Compound & Space group & Functional & Average volume per atom [A^3/atom] & expt. \\
\hline
yttrium selenide YSe2 & Immm & r²SCAN & 25.8 & - \\
Al1 Cl5 I2 & Pmn21 & r²SCAN+rVV10 & 34.4 & - \\
intermetallic SmZnSn & P63/mmc & r²SCAN & 24.0 & - \\
zirconium oxide Zr3O & R-3c & r²SCAN & 18.0 & volume = 17.83 Å³/atom (diffraction) \\